How well do first-principles methods describe HfMn6Sn6 (P6/mmm)?

### Lattice constant c
| source | value | notes |
|---|---|---|
| measured | 8.977 Å | 300 K, neutron powder diffraction |
| DFT-PBEsol | 8.814 Å | calculated |
| DFT-PBE | 8.95 Å | calculated |

### Lattice constant a
| source | value | notes |
|---|---|---|
| measured | 5.449 Å | 300 K, neutron powder diffraction |
| DFT-PBE | 5.394 Å | calculated |
| DFT-PBEsol | 5.315 Å | calculated |